{"compound": "CuAuSb", "space_group": "Pmm2, #25", "method": "PET-OMat-S (machine-learned potential)", "remark": "without LO-TO splitting", "highest Γ-point phonon frequency [cm^-1]": 161}
{"compound": "InGa2Al3As3P3", "space_group": "P1", "method": "WC", "hole conductivity effective mass (directional harmonic mean) [m_e]": 0.196}
{"compound": "SnHf2S6", "space_group": "C2/m, #12", "method": "SevenNet-l3i5+D3(BJ) (machine-learned potential)", "remark": "without LO-TO splitting", "highest Γ-point phonon frequency [cm^-1]": 331}
{"compound": "AlSc5N6", "space_group": "C2/m, #12", "system": "(1 0 0) facet, 13.4 Å film", "method": "LDA", "valence band maximum below the vacuum level [eV]": 3.76}
{"compound": "WMoSe4", "space_group": "Cm", "system": "sheet, 1 layer", "method": "r²SCAN+D3(BJ)", "cleavage energy Ecl [J m-2]": 0.44}
{"compound": "PbSnSSe", "space_group": "R3m", "system": "(11-20) surface, 4.2 Å film", "method": "revTPSS", "E_vac − E_CBM [eV]": 3.24}
{"compound": "Ta2AsP", "space_group": "P-6m2", "system": "(11-20) surface, 5.0 Å film", "method": "revPBE", "remark": "doubtful: it includes the strain energy of another functional's geometry", "E_surf [J m-2]": 1.92}
{"compound": "BiCuTeSe", "space_group": "Pmc2_1, #26", "system": "(0 1 0) facet, 13.1 Å film", "method": "PW91", "E_vac − E_CBM [eV]": 4.54}
{"compound": "InAs", "system": "(110) film, about 9 Å thick, with P for the outermost As", "method": "GGA-PBE", "computed E_gap [eV]": 0.92}
{"compound": "WCu2S2Se2", "space_group": "Fmm2, #42", "system": "nanosheet, 2 layers", "method": "GGA-PBE", "computed E_gap [eV]": 1.25}
{"compound": "ordered SnS1.5Se0.5", "space_group": "Cm, #8", "system": "nanosheet, 4 layers", "method": "r²SCAN+D3(BJ)-ATM", "computed Eg^dir [eV]": 1.134}
{"compound": "Ga5P2As3", "space_group": "R3m", "method": "SevenNet-0+D3(BJ) (machine-learned potential)", "ΔEf [eV/atom]": -0.34}
{"compound": "Al3PtCoNi", "space_group": "P4mm, #99", "system": "(1 1 0) facet, 6.1 Å film", "method": "GGA-PBE", "E_surf [J m-2]": 1.63}
{"compound": "calcite-type InBO3", "space_group": "R-3c", "system": "Hg substituting for B, 1 in 8", "method": "GGA-PBE", "computed largest gap near EF [eV]": 1.623, "computed HOMO-LUMO gap [eV]": 0.000, "measured": "undoped InBO3 (calcite type, R-3c): band gap = 5.3 eV (powder)"}
{"compound": "6H-CdI2", "space_group": "P3m1", "system": "sheet, 2 layers", "method": "PBE+D3(BJ)", "mean NN distance [Å]": 2.999, "thickness between the outermost atoms [Å]": 10.33, "mean layer spacing [Å]": 6.862}
{"compound": "Sn4S6TeSe", "space_group": "Pm, #6", "method": "LDA", "cell volume per atom [Å^3/atom]": 23.3}
{"compound": "Ge7Si", "space_group": "P3m1", "system": "Mn substituting for Si, 1 in 4", "method": "GGA-PBEsol", "cell length a [Å]": 3.999, "unit cell dimension c [Å]": 13.05, "mean dopant–neighbour distance over the 4 closest atoms [Å]": 2.406, "change in average atomic volume [%]": 0.260}
{"compound": "wurtzite CdTe", "system": "neutral cadmium-on-tellurium antisite defect (Cd_Te), 36-atom cell, Cd-rich", "method": "r²SCAN", "ΔEf [eV]": 2.43}
{"compound": "bcc In", "system": "(0 0 1) facet, 7.6 Å film", "method": "GGA-PBE", "mean NN distance [Å]": 3.252, "height difference between the highest and lowest nuclei in the film [Å]": 5.568, "minimum nearest-neighbour distance [Å]": 3.220}
{"compound": "SnGeSSe", "space_group": "Pmc2_1, #26", "method": "HSE06@PBE", "computed E_gap [eV]": 0.97}
{"compound": "alpha-Co", "system": "(10-10) facet, 6.5 Å film", "method": "GGA-PBE", "magnetization M [Bohr magnetons per atom]": 1.71}
{"compound": "NbCrC2", "space_group": "P-6m2, #187", "system": "(11-20) facet, 4.4 Å film", "method": "GGA-PBE", "remark": "doubtful", "E_vac − EF [eV]": 3.92}
{"compound": "skippenite (Bi2Se2Te)", "space_group": "R-3m, #166", "system": "nanosheet, 2 layers", "method": "r²SCAN+rVV10", "E_vac − E_CBM [eV]": 4.76}
{"compound": "NiSi2", "space_group": "Fm-3m", "system": "(111) surface, 12.4 Å film", "method": "RPBE", "E_vac − EF [eV]": 4.40, "measured": "NiSi2 (Fm-3m): work function = 5.03 eV"}
{"compound": "HfSSe", "space_group": "P3m1, #156", "system": "nanosheet, 5 layers", "method": "PBE+D3(BJ)", "cleavage energy Ecl [J m-2]": 0.45}
{"compound": "Co3FeTi4", "space_group": "Im-3m, #229", "method": "GGA-PBE", "N(E) within ~0.4 eV of EF [states/eV per atom]": 0.816, "spin polarization P close to the Fermi level [%]": 37.46, "max. atomic spin moment ms [μB]": 0.936, "energy of mixing ΔE_mix (reference states: TiFe and TiCo, both in space group Pm-3m) [meV/atom]": 1.954}
{"compound": "hexagonal Na2CO3", "method": "r²SCAN", "cell volume per atom [Å^3/atom]": 12.0, "measured": "Na2CO3 (C2/m): volume = 11.52 Å³/atom (diffraction)"}
{"compound": "GeSb2SeTe3", "space_group": "R3m, #160", "system": "nanosheet, 1 layer", "method": "HSE", "remark": "doubtful", "valence band maximum below the vacuum level [eV]": 5.25}
{"compound": "Ti4Co4SbAs3", "space_group": "P-43m", "system": "Sc substituting for Ti (site 1 of 2), 1 in 8", "method": "MACE-MPA-0 (machine-learned potential)", "energy of substitution [eV]": -0.32}
{"compound": "SnPbHg2S4", "space_group": "Cmmm, #65", "method": "GGA-PBEsol", "average bond length from Hg to its 6 closest atoms [Å]": 2.813}
{"compound": "CoCu", "space_group": "P-3m1", "system": "(10-10) surface, 6.4 Å film", "method": "LDA", "N(E) within ~0.2 eV of EF [states/eV per atom]": 0.810, "spin polarization P close to the Fermi level [%]": -59.84, "max. atomic spin moment ms [μB]": 1.674}
{"compound": "WTa2Si6", "space_group": "C222, #21", "method": "GGA-PBE", "ΔEf [eV/atom]": -0.40}